We ran r2SCAN on the (111) surface of NaCaBi2 [P4/mmm] and found that its surface energy is 0.43 J/m2. When InSnTe [R3̄m] (start: HSE06) is calculated with G0W0@HSE06, the least direct gap by G0W0 from HSE06 is 0.30 eV and the excess of the least direct gap over the band gap by G0W0 from HSE06 is 0.00 eV. We ran r2SCAN on ordered Ga₀.₂₅Al₀.₇₅P [P4̄3m] and found that its binding energy of a hydrogen-like donor is 91.9 meV, its orbital radius of a hydrogen-like donor is 7.8 Å and its static permittivity that screens a point charge is 10.0. When a Ba₂Sb₂O₇(100) slab [Imma] is calculated with r2SCAN, the surface energy is 1.55 J/m2. We ran r2SCAN on orthorhombic Ba₂SiO₄ [Pnma] and found that its volume is 16.0 Å³/atom. As measured, Ba2SiO4 (Pnma) has a volume of 15.84 Å³/atom (diffraction). We ran r2SCAN+rVV10 on a Bi₃Se₂Br(111) slab [Cmmm] and found that its surface energy is 0.11 J/m2. We ran r2SCAN+rVV10 on MgS [F-43m] and found that its surface energy of the lowest termination of (001) is 1.207 J/m². When YRhO₃ [Pnma] is calculated with r2SCAN+rVV10, the volume is 11.3 Å³/atom. When La₂PbTe [R3̄m] is calculated with r2SCAN+rVV10, the density is 7.20 g/cm³, the energy above competing phases is 13 meV/atom, the cohesive energy is 4.88 eV/atom and the states at Fermi level is 0.17 per eV per atom. We ran r2SCAN+rVV10 on ordered Hg₀.₂Zn₀.₈Se [I4̄] and found that its bulk modulus is 65 GPa. We ran the study of doping limits (r2SCAN, against HSE06's band edges) on CaSi7P10 [P1] and found that its n-type doping limit below the conduction-band bottom is -0.09 eV. When ordered Hg₀.₂₅Zn₀.₇₅Te [P4̄3m] is calculated with HSE06 with spin-orbit coupling, the calculated band gap is 1.29 eV.